First-principles data

## SnTl4Se2S2 [P-1, no. 2]
HSE06 results
computed least direct gap: 1.91 eV

## AlFeU [P-62m, no. 189]
r2SCAN results
density: 10.29 g/cm³
energy above competing phases: 126 meV/atom
cohesive energy: 4.67 eV/atom
states at Fermi level: 1.34 per eV per atom

## ZnLu2BaO5 [Imm2, no. 44]
HSE06 results
computed least direct gap: 4.56 eV

## Ti2WAl [I4/mmm]
r2SCAN results
volume: 15.9 Å³/atom

## tin dibromide (SnBr2) [Pnma, no. 62]
r²SCAN+rVV10 results
volume: 33.0 Å³/atom

## barium calcium tungsten oxide (Ba2CaWO6) [I4/m, no. 87]
HSE06 results
computed least direct gap: 4.42 eV
density: 6.68 g/cm³
energy above competing phases: -65 meV/atom
experiment: optical gap = 3.6 eV (at room temperature, from the onset of optical absorption)

## Re5Th3Si5 [Amm2, no. 38]
r2SCAN results
density: 12.02 g/cm³
energy above competing phases: 51 meV/atom
cohesive energy: 6.56 eV/atom
states at Fermi level: 0.39 per eV per atom

## GaBe2CuS4 [Pmn2_1, no. 31]
PBE results
volume: 16.7 Å³/atom

## Li4O(SO4) [C2]
r²SCANh results
volume: 10.5 Å³/atom

## LuCuS2 [Pnma]
PBE results
density: 6.28 g/cm³
energy above competing phases: 6 meV/atom
cohesive energy: 4.79 eV/atom

## OsSc3C4 [Immm, no. 71]
r2SCAN results
net moment: 0.00 μB/atom

## OsV [Pm-3m, no. 221], no spin
r2SCAN results
shear modulus: 128 GPa
Young's modulus: 338 GPa

## PtB [R-3m]
PBE results
net moment: 0.00 μB/atom

## Pt12Gd2B5 [P1, no. 1]
r2SCAN results
energy of formation: -0.63 eV/atom

## manganese monotelluride (MnTe) [P4/nmm, no. 129]
r²SCAN+rVV10 results
volume: 28.8 Å³/atom
experiment: MnTe (P63/mmc): volume = 25.08 Å³/atom (diffraction)

## SrThSnTe4 [I212121]
r²SCAN+rVV10 results
density: 6.88 g/cm³
energy above competing phases: 66 meV/atom
cohesive energy: 4.32 eV/atom

## AlCuTi [Cmcm, no. 63]
r2SCAN results
bulk modulus: 134 GPa

## TlBiO2 [R-3m]
r²SCAN+rVV10 results
volume: 17.9 Å³/atom

## BiPbNaCl6 [P-6, no. 174]
r²SCAN+rVV10 results
net moment: 0.00 μB/atom

## MgNa3SbO5 [C2/m, no. 12]
HSE06 results
computed least direct gap: 4.63 eV

## WHfO5 [C2/c, no. 15]
HSE06 results
volume: 17.3 Å³/atom

## CrAsO4 [Cmmm]
r²SCAN+U+rVV10 results
computed least direct gap: 1.91 eV

## FeCrO2(OH)2 [P21]
r²SCAN+U results
largest atomic moment: 3.92 μB
magnetisation: 0.00 T
lead of parallel spins over the best other order: -107 meV per magnetic atom

## TiAlCdGdO6 [Pc, no. 7]
r²SCANh results
computed least direct gap: 4.51 eV
density: 6.88 g/cm³